First-principles data

At the r2SCAN+D4 level, the (0001) surface of Zr2PTe2 (space group R-3m) shows a vacuum work function of 5.15 eV.

According to DFT (PBEsol), CoNi2Si6(1 3 0) surface (space group Cmcm, no. 63) (non-spin-polarized) has a vacuum work function of 4.92 eV.

According to r2SCAN meta-GGA, NiPt3Si4(0 1 2) surface (space group P21/m, no. 11) (non-spin-polarized) has a vacuum work function of 4.96 eV.

At the r2SCAN meta-GGA level, the (041) surface of ReMn2B (space group Cmcm) shows a vacuum work function of 4.28 eV.

At the r2SCAN meta-GGA level, V3W(3 2 1) surface (space group Pm-3n, no. 223) shows a vacuum work function of 4.00 eV.

According to DFT (PBEsol), YInSn2(2 2 1) surface (space group P4/mmm, no. 123) has a vacuum work function of 3.88 eV.

According to r2SCAN meta-GGA, Fe2RuBe2Si3(1 1 0) surface (space group P4/mmm, no. 123) (non-spin-polarized) has a vacuum work function of 4.76 eV.

According to r2SCAN meta-GGA, the (111) surface of Sc4Ru2ZnAl (space group P4/mmm) has a vacuum work function of 3.57 eV.

According to r2SCAN meta-GGA, Ag2Hg(1 0 1) surface (space group Immm, no. 71) has a vacuum work function of 4.47 eV.

According to r2SCAN meta-GGA, the (10-11) surface of TiMoN2 (space group P63/mmc) has a vacuum work function of 2.90 eV.

According to r2SCAN meta-GGA, the (112) surface of D022 TaNi3 (space group I4/mmm) (no spin) has a vacuum work function of 4.93 eV.

At the r2SCAN meta-GGA level, the (101) surface of Zr3NbN4 (space group C2/m) shows a vacuum work function of 2.35 eV.

According to r2SCAN meta-GGA, the (11-21) surface of HoGa2 (space group P6/mmm) has a vacuum work function of 4.07 eV.

According to r2SCAN+rVV10, CsKAs(0 0 1) surface (space group P4/mbm, no. 127) has a vacuum work function of 1.67 eV.

According to r2SCAN meta-GGA, A15 W3Si(2 1 1) surface (space group Pm-3n, no. 223) has a vacuum work function of 4.37 eV.

At the r2SCAN meta-GGA level, α-FeSi2(1 1 1) surface shows a vacuum work function of 4.89 eV. Experimentally, FeSi2 (Cmce) has a work function of 4.7 eV (film, ultraviolet photoelectron spectroscopy).